DFT results

- Ta<sub>2</sub>MoFe<sub>6</sub> in P6<sub>3</sub>mc, no. 186: r²SCAN E<sub>f</sub> -0.03 eV/atom
- BeBrF in Pbcm, no. 57, (120) surface plane: r2SCAN+rVV10 surface formation energy 0.10 J m⁻²
- NaI in P6<sub>3</sub>/mmc, no. 194: r²SCAN V/N 33.7 A^3/atom; vs measured: NaI (Fm-3m): volume 33.90 Å³/atom (diffraction)
- BiScSe<sub>3</sub> in Fddd, no. 70: r2SCAN+rVV10 E<sub>f</sub> -1.17 eV/atom
- CaGa<sub>2</sub>WTe<sub>6</sub> in P-31m, no. 162: r²SCAN calculated band gap 0.00 eV
- BaNi<sub>2</sub>Cl<sub>6</sub> in Pnma, no. 62: r2SCAN+U V/N 23.7 A^3/atom
- Y2MoO5 in Immm: r²SCAN E<sub>f</sub> -3.00 eV/atom
- Ca<sub>4</sub>O<sub>3</sub> in P4/mmm, no. 123: r²SCAN mass per unit volume 2.88 g/cm^3, energy relative to competing phases 30 meV/atom, cohesion energy 5.14 eV/atom, DOS at the Fermi level 0.05 per eV per atom